{"compound": "La2O2Te", "space_group": "P-3m1", "method": "r²SCAN", "volume [Å³ per atom]": 22.6, "measured": "La2O2Te (I4/mmm): volume = 22.26 Å³/atom (diffraction)"}